CHGNet 0.3.0 (machine-learned potential) run on tetragonal Sr2Pb2ZrSnTi2O12 [I4mm], -3% biaxial (110) strain at constant perpendicular cell length finished: total energy per atom referenced to zero strain = 24.70 meV per atom, average in-plane stress (σxx + σyy)/2 (tensile > 0) = -10.72 GPa
PBE run on tetragonal BaS2 [I4/mmm] finished: directionally averaged hole effective mass (harmonic mean) = 1.017 m0
PBE run on Li2Pd2PtSN8 [C2/m], +1.5% shear strain between [010] and [001] finished: average nearest-neighbor distance = 1.898 Å, shortest bond length from Pd to its first coordination sphere = 2.047 Å, d_max from Pd to its first coordination shell = 2.092 Å
PET-OMat-S (machine-learned potential) run on trigonal In2BAlAs4 [P3m1] finished: volume per atom = 24 A^3/atom
PBE run on tetragonal LiMnAsO4 [I-4] finished: CBM effective mass = 0.45 m0
rev-vdW-DF2 run on alpha-SnSe [Pnma], (100) in-plane biaxial strain of -0.8% (remark: without LO-TO splitting) finished: ω_max(Γ) = 177 cm⁻¹
LDA run on monoclinic Co2PtRuSi4 [Pm] finished: DOS within ~0.2 eV of EF = 0.401 states/eV per atom
optB86b-vdW run on monoclinic HfPtS4 [P2/m], (100) in-plane biaxial strain of -1% finished: volume per atom = 20 A^3/atom
WC run on SiS2 [Pa-3] finished: volume per atom = 15 A^3/atom; vs experimental value: SiS2 (I-42d): volume = 21.34 Å³/atom (diffraction)
rigid-ion Morse (force field) run on orthorhombic BaTiO3, (001) in-plane biaxial strain of +2% (remark: doubtful) finished: total energy per atom referenced to zero strain = 10.64 meV per atom, average in-plane stress (σxx + σyy)/2 (tensile > 0) = 6.446 GPa
PBE run on trigonal Co2Cu [P-3m1], (0001) in-plane biaxial strain of +2% finished: magnetic moment per atom = 1.1 μ_B/atom
SevenNet-l3i5 (machine-learned potential) run on rhombohedral MnHfO3 [R3c] finished: Voigt–Reuss–Hill shear modulus = 69.55 GPa, aggregate Young's modulus Y (VRH) = 183.4 GPa, elastic stiffness c11 = 275.3 GPa, elastic stiffness c12 = 137.7 GPa, elastic stiffness c13 = 121.2 GPa, elastic stiffness c33 = 220.1 GPa